Computed values

We ran DFT (PBEsol) on zinc metagermanate (R32) and found that its volume is 9.8 Å³/atom.
We ran GLLB-SC on BeCdGe2As4 (I-4) and found that its theoretical band gap is 0.77 eV.
We ran PET-OMAD-S (machine-learned potential) on Ag2ZnSiSTe3 (Cm) (same cell size and shape as Ag2CdSiSTe3) and found that its lowest optical phonon at the zone centre (negative if imaginary) is 35.72 cm⁻¹.
When Ni3PtN (Pm-3m) is calculated with OFR2, the volume is 10.6 Å³/atom.
When Ta4Mo (R-3m) (ε_[11-20] = +2.25%, uniaxial) is calculated with SevenNet-l3i5 (machine-learned potential), the lowest optical phonon at the zone centre (negative if imaginary) is 91.35 cm⁻¹.
We ran r2SCAN+rVV10 on TiMoSe4 (P-6m2) and found that its lowest optical phonon at the zone centre (negative if imaginary) is 22.85 cm⁻¹.
When CaMg2Ag2 (I4/mmm) (+2% biaxial strain in (100), no Poisson relaxation) is calculated with PBEsol+D3, the density of states within about 0.2 eV of the Fermi level is 0.497 states/eV per atom.
We ran r2SCAN+SOC on TaAgCu4 (F-43m) and found that its formation energy is 0.11 eV/atom.
We ran r2SCAN-L on HfTaS3Se (P3m1) and found that its density of states within about 0.2 eV of the Fermi level is 0.378 states/eV per atom.
When Ge3Si (R3m) (-1% (0001) biaxial strain) is calculated with r2SCAN meta-GGA, the strain normal to the (0001) plane is 0.341 %.
When LaY2In3 (P4/mmm) is calculated with PET-OMat-S (machine-learned potential), the bulk modulus is 54 GPa.
We ran DSH on AgAlSnSe4 (I-4) and found that its theoretical smallest direct gap is 2.525 eV.
When BaPdSnSi2 (I4mm) is calculated with PET-OMAD-S (machine-learned potential), the bulk modulus is 74 GPa.
When Ag6SbAsO8 (P23) is calculated with r2SCAN meta-GGA, the volume is 15.0 Å³/atom.
When Hf2CS (R-3m) is calculated with r2SCAN meta-GGA, the volume is 15.1 Å³/atom.
We ran r2SCAN meta-GGA on CdZn4O5 (R3m) (+3% (0001) biaxial strain) and found that its volume is 13.0 Å³/atom.
We ran r2SCAN+rVV10 on MnCu4In (F-43m) (ε_[110] = +2%, uniaxial) and found that its theoretical band gap is 0.00 eV.
When Pb3CdSe2Te2 (R3m) is calculated with r2SCAN+SOC, the theoretical smallest direct gap is 0.996 eV.
We ran MGGAC on NaAg4Br5 (I4/mmm) (-1.6% (001) biaxial strain) and found that its theoretical band gap is 1.88 eV.
We ran r2SCAN meta-GGA on BaSr2Bi2 (P-3m1) and found that its formation energy is -1.14 eV/atom.
When anatase titanium(IV) oxide (+1% (100) biaxial strain) is calculated with rigid-ion Morse (force field), the volume is 11.5 Å³/atom. As measured, unstrained TiO2 (I41/amd) has a volume of 12.01 Å³/atom (diffraction).
When platinum ditelluride (P-3m1) (-2.4% (0001) biaxial strain) is calculated with SevenNet-0 (machine-learned potential), the lowest optical phonon at the zone centre (negative if imaginary) is 86.16 cm⁻¹.
When LiSi2As3 (Imm2) is calculated with r2SCAN meta-GGA, the volume is 21.5 Å³/atom.
When PdCu2Al (F-43m) is calculated with WC, the density of states within about 0.2 eV of the Fermi level is 0.315 states/eV per atom and the mean Fermi velocity is 10.79 10⁵ m/s.